Within DFT (PBEsol), the (11-20) surface of CdInAlO4 in R3m (5.0 Å film) (remark: doubtful: it includes the strain energy of another functional's geometry) is found to have an E_surf of 1.24 J/m². Within GW (G0W0 from PBE), Al₃As₂P in Cmc2₁ is found to have a calculated bandgap energy of 2.47 eV. Bi_Ge in ZrGeO₄ in P4/nbm (site fraction 1/4) was studied in PBEsol0, where its calculated widest gap in the density of states around EF equals 2.463 eV, its calculated occupied-unoccupied gap equals 1.662 eV, its total spin moment ms of the cell equals 1 μ_B and its largest local spin magnetic moment μ_spin equals 0.145 μ_B. NiTiSi₂ in Pmn2₁ was studied in DFT (PBE) (remark: doubtful: it includes the strain energy of another functional's geometry), where its formation energy per atom equals -0.51 eV atom⁻¹. Within RPBE, tetragonal rutile VO₂(100) (t_film = 9.1 Å) is found to have a density of states within about 0.2 eV of the Fermi energy of 0.378 states/eV per atom, a spin polarisation of the electronic states near the Fermi level of 99.64 % and a largest local spin magnetic moment μ_spin of 1.345 μ_B. Within DFT (PBEsol), Li2CuAgGa4S8 in Amm2 is found to have an electron effective mass of 0.21 m0. Within PET-MAD-S 1.6 (machine-learned potential), GaIn₄P₂As₃ in Imm2 is found to have a shear modulus (VRH average) of 29.69 GPa, a Young's modulus (Voigt–Reuss–Hill average) of 76.50 GPa, a νH of 0.288, a Vickers hardness predicted by an empirical model of 4.483 GPa, a polycrystalline longitudinal elastic wave velocity vl of 4.393 km s⁻¹ and an aggregate shear-wave velocity VS of 2.396 km s⁻¹. Within SCAN, V_O (q = 0) (next to 1 Si) in Zr₂GeSiO₈ in I4̄ (supercell size: 24 atoms, reference: pure elements) (remark: doubtful: it includes the strain energy of another functional's geometry) is found to have an E_form of 6.41 eV. The (001) surface of rock-salt SnSe in Fm-3m (12.0 Å film) was studied in LAK, where its ionization potential equals 4.19 eV. In experiments on SnSe (orthorhombic (GeS-type, Pnma)), the ionisation energy is 4.92 eV ((100) face, XPS secondary cut-off). MgPdO2 in R-3m was studied in DFT-LDA (remark: doubtful: it includes the strain energy of another functional's geometry), where its formation energy per atom equals -1.54 eV atom⁻¹. Within DFT (PBEsol), Sn₂STe(010) in Cm (t_film = 4.3 Å) is found to have a mean distance to the closest neighbouring atom of 2.698 Å, a distance between the top and bottom atomic planes of the slab of 2.104 Å and a shortest interatomic distance of 2.610 Å. A sheet of monoclinic GaTe in C2/m (1 ML) was studied in PBE+D3(BJ), where its cleavage energy equals 0.45 J/m². The (001) surface of C49 TiSi2 in Cmcm (7.2 Å film) was studied in DFT (PBEsol), where its E_surf equals 1.95 J/m². Within SevenNet-0 (machine-learned potential), TiZrHfN₃ in P3m1 is found to have an atomic volume of 11.2 Å³ per atom. Within PBEsol+D3(BJ), V_I (q = 0) (next to 1 Au and 2 Li) in Au₂AgLiI₈ in P1̄ (supercell size: 24 atoms, reference: pure elements) (remark: doubtful: it includes the strain energy of another functional's geometry) is found to have an E_form of 1.87 eV. Within PBE+D3(BJ), a sheet of Bi₂Te₃ in R3̄m (3-layer slab) is found to have an ionization potential of 4.92 eV. Experiment gives Bi2Te3 (R-3m) an ionisation energy of 5.3 eV (photoemission threshold). A sheet of rhombohedral Bi₂Se₃ in R3̄m (2-layer slab) was studied in DFT-LDA, where its cleavage energy equals 0.33 J/m². Within DFT (PBEsol), O substituting for N in Ti4CN in I-4m2 (1 in 5) is found to have a substitution energy of -1.67 eV. Within DFT-LDA, alpha-MgSO₄ is found to have a hole eff. mass (directional harmonic avg.) of 2.553 m0. Within PW91, TiHfO₄(100) in C2/m (t_film = 10.0 Å) is found to have an EA of 4.08 eV. Within DFT (PBE), Y_Ta (q = 0) in M'-type TaYO₄ (24-atom supercell) is found to have an average outward movement of the atoms coordinating the defect site of 0.194 Å and a largest host-atom relaxation distance of 0.343 Å. Nb₃CN₂(010) in Immm (t_film = 8.8 Å) was studied in PET-OMat-S (machine-learned potential), where its E_surf equals 1.08 J/m². Within DFT (PBE), GaB₂As₃(100) in Imm2 (t_film = 7.2 Å) is found to have an EA of 4.53 eV. Within PET-MAD-S 1.6+D3(BJ) (machine-learned potential), the (11-20) surface of Zn2SeTe in R3m (6.3 Å film) is found to have an E_surf of 0.52 J/m². Within r2SCAN+D3(BJ), a sheet of 2H-WSSe (1 ML) (remark: doubtful) is found to have an EA of 3.43 eV. Sb₂S₃ in C2/m was studied in PBE+D3(BJ), where its calculated bandgap energy equals 0.78 eV. Experimentally, Sb2S3 (Pnma) has a band gap of 1.7 eV (0 K). Within DFT (PBE), the (11-20) surface of GaAlNP in R3m (8.7 Å film) is found to have an ionization potential of 4.65 eV. The (110) surface of WMo6 in C2/m (13.0 Å film) was studied in DFT (PBE), where its E_surf equals 3.03 J/m². The (11-20) surface of Ga5As4Sb in R3m (6.1 Å film) was studied in WC, where its EA equals 4.72 eV. In2AlGaO6 in R3 was studied in DFT (PBE), where its atomic volume equals 11.2 Å³ per atom. Within PBE+D3, V_As (q = 0) in Mg₃AsSb in Pmm2 (supercell size: 30 atoms, reference: pure elements) (remark: doubtful: it includes the strain energy of another functional's geometry) is found to have an E_form of 3.08 eV. Within HSE06@PBE, orthorhombic MgSiN₂(010) (t_film = 6.5 Å) is found to have a calculated bandgap energy of 3.88 eV. When bulk MgSiN2 (wurtzite-type superstructure, orthorhombic, Pna21) is measured, the band gap is 5.6 eV (powder, X-ray absorption and emission spectroscopy).